First-principles data

SCAN gives a neutral O vacancy defect (Vac(O)) (4-fold site) in NaLiNb2O6 (space group R3, #146) (40-atom cell, chemical potentials of the pure elements) (remark: doubtful: it includes the strain energy of another functional's geometry) a ΔEf of 6.1 eV. As measured, LiGaTe2 (I-42d) has a band gap of 2.31 eV (chalcopyrite). r²SCAN predicts that chalcopyrite LiGaTe2 (space group I-42d) has a calculated band gap Eg of 2.1 eV. PBEsol predicts that the CoAgAl2(110) surface (space group P4/mmm, #123) (thickness t = 4.0 Å) (remark: doubtful) has a spin polarisation near the Fermi level of -11.48 %. LDA gives the L12 Zr3Al(111) surface (thickness t = 10.0 Å) (remark: doubtful: it includes the strain energy of another functional's geometry) a surface energy γ of 1.9 J/m². HSEsol predicts that Yb2SeS (space group P4/mmm, #123) has a calculated band gap Eg of 0.7 eV. optB88-vdW gives a two-dimensional crystal of HfZrS2Te2 (remark: doubtful) an electron work function of 4.8 eV. PBEsol gives a two-dimensional crystal of Bi2Te3 a valence band maximum below the vacuum level of 5.4 eV. HSE06@PBE gives GeSi2 (space group C2/m) a calculated largest gap near EF of 1.225 eV and a calculated energy gap between occupied and unoccupied states of 1.225 eV. PBE+rVV10L predicts that the YNi2B2C(100) surface (space group I4/mmm, #139) (thickness t = 3.5 Å) has an electron work function of 4.4 eV. r²SCAN gives a neutral N vacancy defect (Vac(N)) (site 3 of 4) in Ti2NbN3 (space group P-1, #2) (24-atom cell, chemical potentials of the pure elements) (remark: doubtful: it includes the strain energy of another functional's geometry) a ΔEf of 2.4 eV. PET-OMat-S (machine-learned potential) predicts that Ga substituting for In in corundum-type In2O3 (space group R-3c) (1 in 12) has a substitution energy of -0.3 eV. Measurements on bulk K2SiF6 (Fm-3m) find an optical gap of 9.6 eV (powder, 7.3 K, exciton peak in synchrotron VUV luminescence excitation spectrum). HSE06@PBE predicts that the (110) surface of cubic K2SiF6 (space group Fm-3m) (8.6 Å film) has a calculated direct gap Eg,dir of 8.884 eV.